First-principles data

compound & symmetry & case & theory & atomic volume [Å³ per atom] & experiment \\
\hline
Zr$_{2}$NbN$_{3}$ & Immm, No. 71 & - & SOGGA & 11.3 & - \\
NaCl-type sodium bromide & - & - & r2SCAN & 26.3 & volume 26.65 Å³/atom (305 K, diffraction) \\
CrGa$_{4}$ & Im-3m, No. 229 & - & r2SCAN & 17.6 & - \\
Li$_{2}$RaGeSe$_{4}$ & I-42m, No. 121 & (001)-plane biaxial strain: +0.8% & PBEsol & 26.2 & - \\
Cu$_{2}$HgSiSeS$_{2}$Te & Cm, No. 8 & -0.5% uniaxial deformation along [100] & SevenNet-l3i5 (machine-learned potential) & 22.8 & - \\
HgCd$_{2}$STe$_{2}$ & C2, No. 5 & - & PET-OMat-S (machine-learned potential) & 29.2 & - \\
SnSb$_{3}$ & Pmm2, No. 25 & - & PET-MAD-S 1.6 (machine-learned potential) & 30.7 & - \\
Ba$_{2}$ZnO$_{2}$Br$_{2}$ & C2/m, No. 12 & - & r2SCAN & 25.1 & - \\
CdSc$_{2}$ZrO & P4/mmm, No. 123 & - & HSE06 & 17.5 & - \\
InPS$_{3}$ & C2/m, No. 12 & - & HSE06+D3(BJ) & 20.4 & - \\
BeS (beryllium monosulfide) & P4/nmm, No. 129 & - & rVV10 & 16.1 & - \\
TiMoGe$_{2}$Si$_{2}$ & Amm2, No. 38 & +2% uniaxial deformation along [001] & PBEsol & 14.5 & - \\